We ran PET-OMat-S (machine-learned potential) on orthorhombic HfTiGe2Si2 [F222] and found that its lowest ω_opt(Γ) (< 0 if imaginary) is 116.0 cm-1. When the (11-20) surface of MgCdS2 [P3m1] (8.2 Å film) is calculated with DFT-PBE, the average distance from each atom to its closest neighbor is 2.438 Å, the slab thickness between the outermost nuclei is 6.659 Å and the minimum interatomic distance is 2.384 Å. Experimentally, bulk GeTe (distorted rock salt, R3m) has a band gap of 0.6 eV. When the (11-20) surface of alpha-GeTe [R3m] (6.3 Å film) is calculated with DFT-PBE, the theoretical electronic band gap is 0.7 eV. When cobalt substituting for indium in hexagonal ordered In0.5Ga0.5S [P6_3mc] (1 in 8) is calculated with PBE+D3(BJ), the cell spin magnetic moment is 2.001 μ_B and the maximum site-projected spin moment is 1.686 μ_B. When GeSe2 (P21/c) is measured, the band gap is 2.5 eV (crystalline). When tetragonal GeSe2 [I-42d] is calculated with DFT-PBE, the theoretical direct band gap is 1.680 eV. We ran DFT-PBE on rhombohedral Cd5SSe2Te2 [R3m] and found that its lowest ω_opt(Γ) (< 0 if imaginary) is 22.23 cm-1. We ran DFT-PBEsol on the (100) surface of CoCu2 [C2/m] (12.2 Å film) and found that its average distance from each atom to its closest neighbor is 2.454 Å, its slab thickness between the outermost nuclei is 10.28 Å and its minimum interatomic distance is 2.374 Å. We ran DFT (r2SCAN) on cadmium substituting for calcium in orthorhombic Ca2NiH4 [Cmmm] (1 in 8) (remark: doubtful: it includes the strain energy of another functional's geometry) and found that its ΔE_sub is 1.4 eV. Experimentally, bulk HfO2 (P21/c) has a band gap of 5.9 eV. We ran TPSS on the (001) surface of monoclinic HfO2 [P21/c] (7.8 Å film) and found that its theoretical electronic band gap is 4.5 eV. When CoAuInBi [Pmn21] is calculated with DFT-PBEsol, the a-axis lattice constant is 3.370 Å, the lattice parameter b is 7.043 Å, the unit cell dimension c is 6.709 Å, the volumetric mass density is 12.09 g/cc, the average distance from each atom to its closest neighbor is 2.638 Å and the minimum interatomic distance is 2.589 Å. When the orthorhombic ordered In0.5Al0.5Bi (010) surface [Amm2] (12.1 Å film) is calculated with PBE+D3(BJ) (remark: doubtful: it includes the strain energy of another functional's geometry), the surface formation energy is 0.5 J m⁻². When the orthorhombic ordered Hf0.75Zr0.25N (100) surface [Imm2] (7.9 Å film) is calculated with DFT-PBE, the average distance from each atom to its closest neighbor is 2.170 Å, the slab thickness between the outermost nuclei is 6.295 Å and the minimum interatomic distance is 2.066 Å. We ran r2SCAN+rVV10 on the (010) surface of In3AlGaP5 [Cm] (6.0 Å film) and found that its E_vac − E_CBM is 4.7 eV. When Sn substituting for Ga in LiGaTe2 [R3m] (1 in 7) is calculated with MACE-MPA-0 (machine-learned potential), the ΔE_sub is 0.4 eV. We ran PBE+D3(BJ) on iodine substituting for sulfur (next to 3 Mo) in trigonal NbMoS2Se2 [P3m1] (under -0.8% of biaxial strain in the (0001) plane, 1 in 8) and found that its ΔE_sub is 0.9 eV. We ran DFT (r2SCAN) on sulfur substituting for nitrogen (next to 6 Zr) in rhombohedral Hf2Zr2CN3 [R3m] (1 in 12) and found that its a-axis lattice constant is 3.270 Å, its unit cell dimension c is 32.26 Å, its mean distance between the dopant and its 6 nearest neighbours is 2.503 Å and its relative change in volume per atom is 3.017 %. We ran PBE+D3 on KLiAg6Se4 [Cm] (remark: doubtful: it includes the strain energy of another functional's geometry) and found that its enthalpy of mixing ΔH_mix from the C2/m end members KAg3Se2 and LiAg3Se2 is 36.15 meV per atom. We ran DFT (r2SCAN) on Bi substituting for Zn in ZnGeN2 [P3m1] (25% Bi) and found that its a-axis lattice constant is 3.250 Å, its unit cell dimension c is 5.603 Å, its mean distance between the dopant and its 4 nearest neighbours is 2.280 Å and its relative change in volume per atom is 10.07 %. We ran DFT-PBEsol on Y2TaNbO8 [C222] (remark: doubtful: the cell and its end members may not have kept one structure) and found that its enthalpy of mixing ΔH_mix from the I-4m2 end members YNbO4 and YTaO4 is 0.338 meV per atom. We ran DFT-PBE on the cubic AgCuNiSn (110) surface [F-43m] (6.7 Å film) and found that its average distance from each atom to its closest neighbor is 2.649 Å, its slab thickness between the outermost nuclei is 4.768 Å and its minimum interatomic distance is 2.572 Å. We ran DFT-PBEsol on hexagonal TaSiC2 [P6_3mc] and found that its electronic density of states near the Fermi level (within about 0.4 eV) is 0.341 states/eV per atom. When Si2SnGe [P-4m2] is calculated with HSE06@PBE, the theoretical electronic band gap is 0.7 eV. We ran DFT-PBE on the orthorhombic ZrNiSi2 (100) surface [Pmn2_1] (9.6 Å film) and found that its electronic density of states near the Fermi level (within about 0.2 eV) is 0.416 states/eV per atom. When neutral antisite silver on the lithium sublattice (next to 4 Al and 4 Li) in cubic Li2AgAl [F-43m] (32-atom cell, from the pure elements) is calculated with SCAN (remark: doubtful: it includes the strain energy of another functional's geometry), the defect formation enthalpy ΔHf is -0.1 eV.